DFT results

PBEsol predicts that L12 Al₃Lu (space group Pm3̄m, No. 221) has a mean atomic volume of 17.8 Å^3/atom.
Experimentally, unstrained BAs (zinc blende, F-43m) has a smallest direct gap of 4.12 eV (300 K, spectroscopic ellipsometry). r2SCAN predicts that cubic boron arsenide (-2.25% axial strain along [110] at fixed cross-section) has a computed minimum direct energy gap of 3.113 eV.
PBEsol gives BaZn (space group Pm-3m) an incompressibility of 25 GPa.
When unstrained Li3Sb (Fm-3m) is measured, the volume is 17.75 Å³/atom (diffraction). vdW-DF-cx gives β-lithium antimonide (uniaxial strain ε = -1% along [111]) a mean atomic volume of 17.7 Å^3/atom.
PBE gives YGaN2 (space group P3m1) a mean atomic volume of 15.1 Å^3/atom.
In the lab, unstrained NaNO2 (Imm2) shows an optical gap of 3.22 eV (77 K, optical absorption onset). HSE06@PBE gives ferroelectric sodium nitrite (sheared by +2.25% between the [010] and [100] axes) a computed bandgap of 4.31 eV.
PBEsol predicts that AlGa₂P₃ (space group I4̄m2, No. 119) has an elastic stiffness constant C33 of 132.3 GPa, an elastic stiffness constant C44 of 64.52 GPa, a Poisson's ratio (Hill) of 0.253, an empirical Vickers hardness estimate of 7.634 GPa, a longitudinal acoustic velocity (polycrystalline average) of 6.565 km s⁻¹ and a polycrystalline transverse sound velocity of 3.773 km s⁻¹.
WC predicts that Li2CN2 (space group I4/mmm) has a computed minimum direct energy gap of 3.865 eV.
PBEsol predicts that HfTi₂CN₂ (space group I4/mmm, No. 139) has a mean atomic volume of 10.3 Å^3/atom.
PBE predicts that cubic Laves phase lanthanum dialuminide has a near-Fermi-level density of states (DOS, window half-width ≈ 0.2 eV) of 0.637 states/eV per atom.
PBEsol predicts that AlSrGeH (space group P3m1, No. 156) has an elastic stiffness constant C44 of 43.15 GPa, a maximum phonon frequency at Γ (simulation cell) of 1214 cm⁻¹, a Poisson's ratio (Hill) of 0.182, a longitudinal acoustic velocity (polycrystalline average) of 5.114 km s⁻¹, a polycrystalline transverse sound velocity of 3.187 km s⁻¹ and a Debye temperature derived from elastic moduli of 393.4 K.
PET-OMAD-S (machine-learned potential) gives LuRbSe₂ (space group R3̄m, No. 166) an orientation-averaged phonon thermal conductivity at 300 K of 2.922 W/m·K, a phonon thermal conductivity κph in the plane normal to c at 300 K of 3.232 W/m·K, a lattice thermal conductivity parallel to c (300 K) of 2.303 W/m·K and an orientation-averaged phonon thermal conductivity at 300 K for isotopically pure material of 2.953 W/m·K.
r2SCAN gives PbCdO₃ (space group R3̄c, No. 167) a ΔEf of -0.94 eV per atom.
Measurements on unstrained SiC (3C, F-43m) find a hole mass of 0.45 m_e. Measurements on unstrained SiC (zinc blende (3C, beta), F-43m) find a shear modulus of 192 GPa (quoted earlier experiment). Measurements on unstrained SiC (β, zincblende, F-43m) find a Young's modulus of 480 GPa. PBEsol gives 3C-silicon carbide (uniaxial strain ε = -1% along [110]) a hole eff. mass (directional harmonic avg.) of 0.496 m0, a VRH shear modulus G of 188.4 GPa, an aggregate Young's modulus Y (VRH) of 443.2 GPa, a strain energy of 1.575 meV atom⁻¹ and an axial stress under uniaxial loading (tensile positive) of -4.698 GPa.
PBEsol predicts that TaZrC₂ (space group P4/mmm, No. 123) (SL with (m, n) = (1, 1)) (remark: doubtful) has a near-Fermi-level density of states (DOS, window half-width ≈ 0.4 eV) of 0.278 states/eV per atom.
PET-OMat-S (machine-learned potential) gives NbRuGe2 (space group I-4m2) a ΔEf of -0.09 eV per atom.
PET-OMAD-S (machine-learned potential) gives AgSrTeF (space group P4/nmm, No. 129) a VRH shear modulus G of 21.06 GPa, an aggregate Young's modulus Y (VRH) of 55.59 GPa, an elastic stiffness constant C11 of 90.79 GPa, an elastic stiffness constant C12 of 35.08 GPa, an elastic stiffness constant C13 of 40.36 GPa and an elastic stiffness constant C33 of 58.50 GPa.
In the lab, NiSi2 (Fm-3m) shows a volume of 13.17 Å³/atom (diffraction). vdW-DF predicts that nickel disilicide (NiSi₂) (space group Fm3̄m, No. 225) has a mean atomic volume of 14.3 Å^3/atom.
LDA (VWN) gives AlB2-type scandium diboride a near-Fermi-level density of states (DOS, window half-width ≈ 0.2 eV) of 0.311 states/eV per atom and an average electron speed at the Fermi level of 5.966 10⁵ m/s.
PET-OMat-S (machine-learned potential) predicts that NbRuN (space group P4/nmm, No. 129) (remark: without LO-TO splitting) has a top zone-centre optical mode of 510 cm⁻¹.
r2SCAN gives calcium fluoride (CaF₂) (space group Fm3̄m, No. 225) (at 2 gigapascals) a CBM effective mass of 0.56 m0.
AM05 gives GaBAs₂ (space group R3m, No. 160) (uniaxial strain ε = -1.5% along [0001]) a strain energy of 2.708 meV atom⁻¹ and an axial stress under uniaxial loading (tensile positive) of -3.204 GPa.
r2SCAN predicts that AgAuInSb (space group P3m1, No. 156) has a lowest zone-center optical phonon frequency (negative if imaginary) of 65.23 cm⁻¹.
PBEsol gives InCuAu (space group F4̄3m, No. 216) (using the AuAgIn cell parameters) a near-Fermi-level density of states (DOS, window half-width ≈ 0.2 eV) of 0.428 states/eV per atom and an average electron speed at the Fermi level of 10.18 10⁵ m/s.